{"compound": "C14H9Cu2N5S2", "space_group": "P2_1", "method": "r2SCAN+rVV10", "bulk-to-shear modulus ratio": 2.56, "longitudinal speed of sound [km/s]": 4.08, "shear-wave speed c_s [km/s]": 2.06, "average elastic wave velocity v_m [km/s]": 2.31, "Debye temperature [K]": 312, "minimum lattice thermal conductivity [W/m·K]": 0.94}
{"compound": "Sr-Rh-Au compound Sr4RhAu", "space_group": "P4/mmm", "method": "r²SCAN", "remark": "metallic, and in good metals electrons carry most of the heat", "bulk-to-shear modulus ratio": 2.73, "longitudinal speed of sound [km/s]": 2.98, "shear-wave speed c_s [km/s]": 1.48, "average elastic wave velocity v_m [km/s]": 1.66, "Debye temperature [K]": 152, "minimum lattice thermal conductivity [W/m·K]": 0.31}
{"compound": "Ca2SnO4", "space_group": "Pbam", "method": "r²SCAN", "bulk-to-shear modulus ratio": 1.86, "longitudinal speed of sound [km/s]": 6.89, "shear-wave speed c_s [km/s]": 3.85, "average elastic wave velocity v_m [km/s]": 4.29, "Debye temperature [K]": 543, "minimum lattice thermal conductivity [W/m·K]": 1.5}
{"compound": "TiNiCu", "space_group": "I4mm", "method": "r²SCAN", "remark": "metallic, and in good metals electrons carry most of the heat", "bulk-to-shear modulus ratio": 2.61, "longitudinal speed of sound [km/s]": 5.95, "shear-wave speed c_s [km/s]": 3.00, "average elastic wave velocity v_m [km/s]": 3.36, "Debye temperature [K]": 430, "minimum lattice thermal conductivity [W/m·K]": 1.2}
{"compound": "potassium indium telluride (KInTe2)", "space_group": "I4/mcm", "method": "r2SCAN+rVV10", "bulk-to-shear modulus ratio": 1.55, "longitudinal speed of sound [km/s]": 2.84, "shear-wave speed c_s [km/s]": 1.67, "average elastic wave velocity v_m [km/s]": 1.85, "Debye temperature [K]": 170, "minimum lattice thermal conductivity [W/m·K]": 0.33}
{"compound": "FeGe (iron germanide)", "space_group": "C2/m", "method": "r²SCAN", "remark": "metallic, and in good metals electrons carry most of the heat", "bulk-to-shear modulus ratio": 1.63, "longitudinal speed of sound [km/s]": 5.14, "shear-wave speed c_s [km/s]": 2.99, "average elastic wave velocity v_m [km/s]": 3.31, "Debye temperature [K]": 408, "minimum lattice thermal conductivity [W/m·K]": 1.1, "expt.": "FeGe (P6/mmm): mean speed of sound 3.06 km/s (powder, 298 K, 57Fe nuclear inelastic scattering); FeGe (cubic B20, P213): Debye temperature 390 K (single crystal, calorimetric, low-temperature specific heat)"}
{"compound": "FeRhCu", "space_group": "P4/nmm", "method": "r²SCAN", "remark": "metallic, and in good metals electrons carry most of the heat", "bulk-to-shear modulus ratio": 2.58, "longitudinal speed of sound [km/s]": 5.47, "shear-wave speed c_s [km/s]": 2.76, "average elastic wave velocity v_m [km/s]": 3.10, "Debye temperature [K]": 396, "minimum lattice thermal conductivity [W/m·K]": 1.1}
{"compound": "Mg-Ga compound MgGa2", "space_group": "P6/mmm", "method": "r²SCAN", "remark": "metallic, and in good metals electrons carry most of the heat", "bulk-to-shear modulus ratio": 4.37, "longitudinal speed of sound [km/s]": 3.92, "shear-wave speed c_s [km/s]": 1.64, "average elastic wave velocity v_m [km/s]": 1.86, "Debye temperature [K]": 211, "minimum lattice thermal conductivity [W/m·K]": 0.58}
{"compound": "delafossite copper(I) aluminate", "space_group": "R-3m", "method": "r²SCAN", "bulk-to-shear modulus ratio": 2.13, "longitudinal speed of sound [km/s]": 7.72, "shear-wave speed c_s [km/s]": 4.15, "average elastic wave velocity v_m [km/s]": 4.63, "Debye temperature [K]": 643, "minimum lattice thermal conductivity [W/m·K]": 1.9}
{"compound": "Au-Sn-Bi compound Au4SnBi", "space_group": "F-43m", "method": "r²SCAN", "remark": "metallic, and in good metals electrons carry most of the heat", "bulk-to-shear modulus ratio": 6.93, "longitudinal speed of sound [km/s]": 2.93, "shear-wave speed c_s [km/s]": 1.02, "average elastic wave velocity v_m [km/s]": 1.16, "Debye temperature [K]": 125, "minimum lattice thermal conductivity [W/m·K]": 0.36}
{"compound": "nickel rhodium selenide (NiRhSe6)", "space_group": "P-1", "method": "r²SCAN", "bulk-to-shear modulus ratio": 1.32, "longitudinal speed of sound [km/s]": 3.54, "shear-wave speed c_s [km/s]": 2.17, "average elastic wave velocity v_m [km/s]": 2.40, "Debye temperature [K]": 251, "minimum lattice thermal conductivity [W/m·K]": 0.54}
{"compound": "C5H5N6NaO", "space_group": "P2_1/c", "method": "r2SCAN+rVV10", "bulk-to-shear modulus ratio": 2.26, "longitudinal speed of sound [km/s]": 4.34, "shear-wave speed c_s [km/s]": 2.29, "average elastic wave velocity v_m [km/s]": 2.56, "Debye temperature [K]": 354, "minimum lattice thermal conductivity [W/m·K]": 1.1}